Calculated properties

Task: estimate the HSE06 hybrid DFT result for triclinic NaLiMo2S4 [P-1, #2].
Answer: calculated lowest direct bandgap 1.47 eV

Q: What does DFT (PBEsol) give for hexagonal Zr6FeAl2 [P-62m, #189]?
A: The formation energy from the elements is -0.32 eV per atom.

Q: What does LDA against the same mixture give for cubic KNa2Sb [Fm-3m, #225] (compare: mixture)?
A: The LDA decomposition energy (compound minus competing-phase mixture) is -16 meV atom⁻¹.

Task: estimate the evGW0 from r2SCAN result for AgReO4 [I41/a].
Answer: E_g^dir (evGW₀) 4.77 eV

Q: What does DFT (PBE) give for hexagonal CaAgAs [P-62m, #189]?
A: The density is 5.66 g cm⁻³, the formation energy with respect to competing phases is -64 meV atom⁻¹, the energy of cohesion is 3.26 eV per atom and the total density of states (TDOS) at E_F is 0.006 per eV per atom.

Q: What does r2SCAN+rVV10 give for monoclinic Ta2NbCl7 [C2/m, #12]?
A: The density is 5.27 g cm⁻³ and the energy of cohesion is 4.79 eV per atom.

In experiments on GdPt3 (Pm-3m), the volume is 17.12 Å³/atom (diffraction).
Q: What does r2SCAN meta-GGA give for hexagonal GdPt3 [P63/mmc, #194]?
A: The V/N is 17.7 A^3/atom.

Q: What does HSE06, on the structure from r2SCAN, of the electrons alone, at long wavelengths give for Mg2NCl [P3m1]?
A: The index of refraction calculated with HSE06 is 2.009 and the birefringence Δn calculated with HSE06 is 0.081.